| formula | space group | theory | formation energy from the elements [eV per atom] | expt. |
|---|---|---|---|---|
| Fe5O4H3F6 | P1, triclinic | r²SCAN+U | -1.91 | - |
| Al2NiEr3Si3 | Amm2, orthorhombic | r²SCAN | -0.73 | - |
| NaIO3 | Pnma, orthorhombic | GGA-PBE | -0.87 | formation enthalpy -481.8 kJ/mol (298.15 K, National Bureau of Standards evaluation of thermochemical measurements) |
| Mn3NiZnO8 | P1, triclinic | GGA-PBE | -1.49 | - |
| Al3Ni4Li3O10 | Pm, monoclinic | r²SCAN+U | -2.27 | - |
| okayamalite (Ca2SiB2O7) | - | HSE | -2.95 | - |
| ZnMnLaGe2 | I-4m2, tetragonal | r²SCAN | -0.60 | - |
| PtIrCo6 | Fm-3m, cubic | r²SCAN | -0.03 | - |
| MgNi2Bi4 | Cmcm | r²SCAN+rVV10 | -0.12 | - |
| Pd2HgF6 | P21/m, monoclinic | r²SCAN | -1.43 | - |
| InScF6 | Fm-3m, cubic | r²SCAN0 | -3.65 | - |
| CoTe6Br3 | R-3c, rhombohedral | GGA-PBE | -0.23 | - |